{"compound": "AlSb (aluminum antimonide)", "space_group": "F-43m", "method": "PBEsol", "cell volume per atom [Å3/atom]": 29.3, "expt.": "volume 28.86 Å³/atom (diffraction)"}
{"compound": "CuAgI₂", "space_group": "P-4m2", "method": "PBEsol", "cell volume per atom [Å3/atom]": 29.7}
{"compound": "Hf₂Ni₂PbSi", "space_group": "P-4m2", "method": "PBEsol", "cell volume per atom [Å3/atom]": 17.3}
{"compound": "ordered Ba₀.₅Sr₀.₅TiO₃", "space_group": "Fm-3m", "method": "PET-OMat-S (machine-learned potential)", "cell volume per atom [Å3/atom]": 12.7}
{"compound": "I-copper tungsten sulfide", "space_group": "I-42m", "method": "LDA", "cell volume per atom [Å3/atom]": 19.5}
{"compound": "Cs₃BiAs₂F₁₈", "space_group": "P-3", "method": "LDA", "cell volume per atom [Å3/atom]": 15.7}
{"compound": "ordered Al₀.₂₅Ga₀.₇₅N", "space_group": "P1", "method": "PBEsol", "remark": "doubtful: it relaxed to a cell whose proportions differ from the given one's by over 8%", "cell volume per atom [Å3/atom]": 11.1}
{"compound": "Te₂GeO₆", "space_group": "P2₁/c", "method": "PBEsol", "cell volume per atom [Å3/atom]": 14.8, "expt.": "volume 14.81 Å³/atom (293 K, diffraction)"}
{"compound": "TiAl₂", "space_group": "Cmmm", "method": "EAM (force field)", "cell volume per atom [Å3/atom]": 16.6, "expt.": "volume 16.09 Å³/atom (diffraction)"}
{"compound": "ordered Al₀.₂₅Ga₀.₇₅P", "space_group": "P-43m", "method": "PET-OMAD-S+D3(BJ) (machine-learned potential)", "cell volume per atom [Å3/atom]": 19.7}
{"compound": "Si₄GeC₃", "space_group": "P-43m", "method": "r2SCAN", "cell volume per atom [Å3/atom]": 12.6}
{"compound": "Sr2ZrTiO6", "space_group": "I4/m", "method": "rigid-ion Morse (force field)", "cell volume per atom [Å3/atom]": 13.1}
{"compound": "KTiZr2O6", "space_group": "Amm2", "method": "MACE-MPA-0 (machine-learned potential)", "remark": "doubtful: it relaxed to a cell whose proportions differ from the given one's by over 8%", "cell volume per atom [Å3/atom]": 20.5}
{"compound": "LaRhGe₃", "space_group": "I4mm", "method": "PBEsol", "cell volume per atom [Å3/atom]": 19.4}
{"compound": "TiGeSi", "space_group": "F222", "method": "PBE", "cell volume per atom [Å3/atom]": 15.1}
{"compound": "V3MoO8", "space_group": "Immm", "method": "PET-OMat-S (machine-learned potential)", "remark": "doubtful: it relaxed to a cell whose proportions differ from the given one's by over 8%", "cell volume per atom [Å3/atom]": 10.7}
{"compound": "anatase hafnium oxide", "space_group": "I4₁/amd", "method": "SevenNet-0 (machine-learned potential)", "cell volume per atom [Å3/atom]": 14.2, "expt.": "HfO2 (P21/c): volume 11.53 Å³/atom (diffraction)"}
{"compound": "cubic strontium zirconate", "method": "PBE", "cell volume per atom [Å3/atom]": 14.6, "expt.": "SrZrO3 (Pnma): volume 13.79 Å³/atom (diffraction)"}
{"compound": "ordered Sn₀.₂₅Si₀.₇₅", "space_group": "P3m1", "method": "GFN1-xTB (tight binding)", "cell volume per atom [Å3/atom]": 24.4}
{"compound": "Ba2MoWO8", "space_group": "I-4", "method": "PBEsol", "cell volume per atom [Å3/atom]": 16.5}
{"compound": "YTaBr₇Cl", "space_group": "P1", "method": "LDA", "cell volume per atom [Å3/atom]": 29.4}
{"compound": "CuInSSe", "space_group": "R3m", "method": "PBE", "cell volume per atom [Å3/atom]": 23.4}
{"compound": "ordered CdSe₀.₇₅S₀.₂₅", "space_group": "P-43m", "method": "Stillinger-Weber (force field)", "cell volume per atom [Å3/atom]": 27.0}
{"compound": "Ce2O3", "space_group": "P-3m1", "method": "SevenNet-l3i5 (machine-learned potential)", "cell volume per atom [Å3/atom]": 15.4, "expt.": "Ce2O3 (P321): volume 15.80 Å³/atom (diffraction)"}